Computed values

crystal; symmetry; case; measured; theory; volume [Å³/atom]
cubic Li2O; No. 224; -; Li2O (Fm-3m): volume 8.23 Å³/atom (diffraction); DFT-LDA; 12
Li5AgCl6; P-3m1; -4.5% uniaxial strain along [1-100]; -; DFT (PBEsol); 17
monoclinic Cd2Si2P3I3; No. 8; -; -; rev-vdW-DF2; 25
trigonal CoZnTe2; No. 164; -0.75% [11-20] uniaxial strain; -; PET-OMat-S (machine-learned potential); 21
rhombohedral InGaO3; No. 155; (0001)-plane biaxial strain: -2.25%; unstrained InGaO3 (P63/mmc): volume 11.42 Å³/atom (diffraction); DFT (PBE); 11
tetragonal ZrSnSe4; No. 82; -; -; SevenNet-0 (machine-learned potential); 33
orthorhombic GeSi2O6; No. 21; (010)-plane biaxial strain: +1%; -; DFT (PBE); 15
monoclinic Na2FeVO4; No. 12; -; -; SevenNet-0 (machine-learned potential); 11
trigonal B4PAsSb2; No. 156; -; -; DFT (PBE); 15
orthorhombic TiTaSiGe; No. 47; (001)-plane biaxial strain: -2%; -; DFT (PBE); 16
tetragonal Fe3CoPtNi; No. 99; -; -; SevenNet-l3i5 (machine-learned potential); 12
CaMg2As2; P-3m1; -; volume 23.26 Å³/atom (diffraction); PET-OMat-S+D3(BJ) (machine-learned potential); 23